Computed values

formula & symmetry & system & functional & remark & result & experiment \\
\hline
SnWS5 & I4mm & - & PET-MAD-S 1.6 (machine-learned potential) & without LO-TO splitting & top zone-centre optical mode 539 cm-1 & - \\
B11 ZrAg & - & - & DFT-PBEsol & - & volume 19.3 Å3/atom & volume = 19.85 Å³/atom (diffraction) \\
galena (lead(II) sulfide) & Fm$\bar{3}$m & +2.4% strain along the [001] axis, no transverse cell relaxation & DFT-PBEsol & - & lowest optical-branch frequency at the BZ center (negative for an imaginary mode) -32.69 cm-1 & - \\
rhombohedral Sc$_2$AlBiO$_6$ & R3 & 100% unlike-species pairs, R3 ordering & HSE03 & - & calculated band gap 3.38 eV & - \\
Al3InP4 & P-43m & - & GFN1-xTB (tight binding) & - & lowest optical-branch frequency at the BZ center (negative for an imaginary mode) 79.02 cm-1 & - \\
PbSnS2 & R-3m & - & DFT-PBE & - & shear modulus (VRH average) 30.82 GPa; aggregate Young's modulus Y (VRH) 76.92 GPa; C$_{11}$ 90.10 GPa; C$_{12}$ 25.38 GPa; C$_{13}$ 37.04 GPa; C$_{33}$ 78.63 GPa & - \\
tetragonal SnCuPF & P4/mmm & - & DFT-PBE & - & DOS within ~0.2 eV of E$_F$ 0.154 states/eV per atom; Fermi-surface average of v$_F$ 11.51 10⁵ m/s; shear modulus (VRH average) 34.08 GPa; aggregate Young's modulus Y (VRH) 87.28 GPa; C$_{11}$ 87.46 GPa; C$_{12}$ 33.75 GPa & - \\
tetragonal ZrAlC$_2$ & P4/mmm & - & DFT-PBE & - & density ρ 5.011 g cm⁻³; average nearest-neighbor distance 2.234 angstrom; lattice constant a 3.248 angstrom; c-axis length 4.468 angstrom; ⟨d⟩ from the Al site to its 6 NNs 2.276 angstrom & - \\
ReO3-type aluminium fluoride & - & uniaxial strain ε = +3% along [001] & DFT-PBE & - & calculated minimum direct band gap 7.900 eV & unstrained AlF3 (R-3c): band gap = 11.0 eV (approximate value) \\
rhombohedral ordered Hf$_{0.5}$Zr$_{0.25}$Ti$_{0.25}$O$_2$ & R3m & at 2 GPa & DFT-r2SCAN & - & direction-averaged hole mass m$_h$ (harmonic mean) 0.745 m₀ & - \\
AuAlC2O6 & R-3 & - & DFT (LDA) & - & volume 10.0 Å3/atom & - \\
tetragonal SrFe$_2$ZrO$_6$ & P4/mmm & at 6 GPa & DFT-r2SCAN & doubtful: the run may have ended in a false, metastable or unconverged electronic or spin state & net magnetic moment μ 0.44 μB/atom & - \\
trigonal ordered Ga$_{0.5}$Al$_{0.5}$ & P$\bar{3}$m1 & biaxially strained by +2.4% in the (0001) plane & DFT-PBE & - & DOS within ~0.2 eV of E$_F$ 0.391 states/eV per atom; mean biaxial stress (tension positive) 2.286 GPa & - \\
trigonal CaCd$_2$P$_2$ & P$\bar{3}$m1 & uniaxial strain ε = -0.8% along [11$\bar{2}$0] & DFT-PBE & - & calculated minimum direct band gap 0.927 eV & unstrained CaCd2P2 (P-3m1): band gap = 1.58 eV (powder, photoluminescence) \\
cubic sodium auride & Fd$\bar{3}$m & - & DFT-PBE & - & formation energy from the elements -0.30 eV atom⁻¹ & - \\
monoclinic ordered Sn$_{0.5}$Si$_{0.5}$O$_2$ & C2 & - & SevenNet-0 (machine-learned potential) & - & lowest optical-branch frequency at the BZ center (negative for an imaginary mode) 16.53 cm-1 & - \\